First-principles data

yttrium(III) selenide (space group C2/c), using the Sc2Se3 cell parameters / GW (G0W0 from r2SCAN) / calculated Eg (direct): 1.776 eV
Hf2ZrS2Se4 (space group C2/m) / r2SCAN+D3(BJ) / calculated Eg (direct): 1.043 eV
boron nitride (space group F-43m), +1.5% [110]/[001] shear strain / HSE06 / calculated Eg (direct): 10.26 eV [lab value: BN (hexagonal (layered), P63/mmc): smallest direct gap 6.42 eV (film, 300 K, photocurrent excitation spectroscopy)]
B2NP (space group P-4m2) / LDA / calculated Eg (direct): 0.342 eV
RhGaS (space group Pmn2_1) / DD-RSH-CAM / calculated Eg (direct): 0.751 eV
KAgZnS2 (space group P2/c), using the KAgCdS2 cell parameters / HSE06 / calculated Eg (direct): 3.408 eV
La3NOS2 (space group C2/m), +0.75% [100]/[010] shear strain / HSE06 / calculated Eg (direct): 2.928 eV
NiO2F2 (space group P-1), +2.4% uniaxial strain along [010] / HISS / calculated Eg (direct): 2.696 eV
KLiBe2As2 (space group P-3m1) / r2SCAN / calculated Eg (direct): 1.991 eV
ilmenite-type ZnGeO3 (space group R-3), +3% biaxial strain in the (11-20) plane, other dimensions held / HSE06 / calculated Eg (direct): 4.027 eV
BaCdOSe (space group P6_3mc), biaxially strained by +0.75% in the (0001) plane / rMS-RPBEl / calculated Eg (direct): 1.845 eV
GaZn2SbSO5 (space group P1) / PBE0 / calculated Eg (direct): 2.534 eV
AlB2N3 (space group Imm2), at 10 GPa / SG4 / calculated Eg (direct): 3.014 eV
In3Al3Sb2As4 (space group P3m1), biaxially strained by -3% in the (11-20) plane / PBEsol (remark: doubtful: the gap is so narrow that the bands may be crossed or inverted) / calculated Eg (direct): 0.143 eV
lithium indium telluride (space group P-3m1), under 2 GPa pressure / WC (remark: doubtful: the gap is so narrow that the bands may be crossed or inverted) / calculated Eg (direct): 0.918 eV [lab value: LiInTe2 (chalcopyrite, I-42d) at ambient pressure: band gap 1.46 eV]
Ga3Al3P4As2 (space group P3m1) / rMS-RPBEl / calculated Eg (direct): 1.778 eV